cubic AlRh$_2$Mn (Fm$\bar{3}$m) was studied in PET-OMat-S (machine-learned potential), where its atomic volume equals 13.6 Å³ per atom.

monoclinic Sc$_5$SiSeS$_3$ (Cm) was studied in r2SCAN meta-GGA, where its atomic volume equals 18.8 Å³ per atom.

rhombohedral IrFeV$_3$Ta$_3$ (R3) was studied in PET-OMat-S (machine-learned potential), where its atomic volume equals 15.0 Å³ per atom.

monoclinic Ba$_6$SeS$_4$ (C2/m) was studied in PET-OMAD-S (machine-learned potential), where its atomic volume equals 35.1 Å³ per atom.

Within MS-B86bl, orthorhombic ordered Mg$_{0.25}$Zn$_{0.75}$O (Pmmm) is found to have an atomic volume of 10.0 Å³ per atom.

Within SevenNet-l3i5+D3(BJ) (machine-learned potential), triclinic ordered In$_{0.5}$Ga$_{0.5}$Te$_{0.5}$S$_{2.5}$ (P1) is found to have an atomic volume of 25.8 Å³ per atom.

HfTiS4 (C2/m) was studied in rVV10, where its atomic volume equals 21.2 Å³ per atom.

Within GGA-PBEsol, cubic InCo$_2$Ta (Fm$\bar{3}$m) is found to have an atomic volume of 14.0 Å³ per atom.

hexagonal LaC$_8$ (P6/mmm) was studied in MACE-MPA-0 (machine-learned potential), where its atomic volume equals 11.5 Å³ per atom.

monoclinic Au$_4$Ca$_3$Ge$_2$ (C2/m) was studied in r2SCAN meta-GGA, where its atomic volume equals 21.8 Å³ per atom.

Rb2TcCl2I4 (C2/m) was studied in r2SCAN meta-GGA, where its atomic volume equals 36.0 Å³ per atom.

LaAg3In2 (P63/mmc) was studied in PET-OMAD-S (machine-learned potential), where its atomic volume equals 22.0 Å³ per atom.

monoclinic Sn$_6$AuNi$_3$ (C2/m) was studied in GGA-PBEsol, where its atomic volume equals 19.6 Å³ per atom.

Within GGA-PBEsol, monoclinic Ga$_2$In$_4$Sr$_3$ (C2/m) is found to have an atomic volume of 27.7 Å³ per atom.

LaCo (P21/m) was studied in r2SCAN meta-GGA, where its atomic volume equals 23.0 Å³ per atom.

tetragonal SnV$_8$ (I4/mmm) was studied in GGA-PBEsol, where its atomic volume equals 13.9 Å³ per atom.

tetragonal SnNi$_2$Hf$_2$ (P4$_2$/mnm) was studied in GGA-PBEsol, where its atomic volume equals 16.3 Å³ per atom.

Within SevenNet-l3i5 (machine-learned potential), hexagonal AlCoTi (P6$_3$/mmc) is found to have an atomic volume of 13.4 Å³ per atom.

Within mBEEF, VO (P4/nmm) is found to have an atomic volume of 8.8 Å³ per atom. In experiments on VO (Fm-3m), the volume is 8.57 Å³/atom (diffraction).

Within PET-OMat-S (machine-learned potential), trigonal ZrLi$_2$F$_6$ is found to have an atomic volume of 11.5 Å³ per atom. In experiments on it, the volume is 11.09 Å³/atom (diffraction).

Within HSE06 hybrid DFT, monoclinic BeHgCd$_3$STe$_4$ (Pm) is found to have an atomic volume of 30.6 Å³ per atom.

Within r2SCAN meta-GGA, monoclinic Fe$_2$CrMn$_5$Mo$_4$ (C2/m) is found to have an atomic volume of 12.1 Å³ per atom.

Within PET-OMat-S (machine-learned potential), monoclinic Pd$_4$NiCo$_5$Fe$_2$ (Cm) is found to have an atomic volume of 12.7 Å³ per atom.

tetragonal Ir$_2$V (I4$_1$/amd) was studied in r2SCAN meta-GGA, where its atomic volume equals 13.8 Å³ per atom.

Within GGA-PBEsol, orthorhombic In$_4$Cu$_2$Ag (Fmm2) is found to have an atomic volume of 19.3 Å³ per atom.

Within GGA-PBEsol, orthorhombic AgLi$_2$NaI$_4$ (Aem2) is found to have an atomic volume of 34.8 Å³ per atom.

Within r2SCAN meta-GGA, tetragonal Mn$_8$Si (I4/mmm) is found to have an atomic volume of 10.6 Å³ per atom.

Within r2SCAN meta-GGA, tetragonal Hf$_2$Ge (I4/mcm) is found to have an atomic volume of 19.1 Å³ per atom.

Within PET-OMat-S (machine-learned potential), tetragonal Ag$_4$Nb$_3$HfGe$_8$ (I4mm) is found to have an atomic volume of 17.4 Å³ per atom.

monoclinic ordered CdGeP$_{0.5}$As$_{1.5}$ (C2) was studied in GGA-PBEsol, where its atomic volume equals 24.3 Å³ per atom.

Within r2SCAN meta-GGA, La2Pd6P (R-3m) is found to have an atomic volume of 18.5 Å³ per atom.

Within GGA-PBEsol, tetragonal Fe$_2$YGe$_2$ (I4/mmm) is found to have an atomic volume of 15.5 Å³ per atom.